Simulation summary

formula; symmetry; case; theory; remark; result; experimental value
Mo3Ru5; P-6m2; (11-20) surface, 4.1 Å film; PET-MAD-S 1.6 (machine-learned potential); -; specific surface energy 2.95 J/m²; -
hexagonal BaTiO3; P63/mmc; H substituting for O (site 1 of 2), 1 in 18; DFT (PBEsol); doubtful; "net μ_spin per cell 0.260 μB; largest local spin magnetic moment μ_spin 0.051 μB"; -
Mo2S2SeTe; #156; Bi_Se center, 1-in-4 replacement; r²SCAN+D3(BJ); -; "unit-cell edge length a 3.316 angstrom; doped-site bond distance d_avg, averaged over the 3 nearest neighbours 2.844 angstrom; ΔV/V (per-atom volumes) 1.197 %"; -
ZnSe; #36; -; PBE0; -; volume 23.1 Å3/atom; ZnSe (F-43m): volume = 22.55 Å³/atom (diffraction)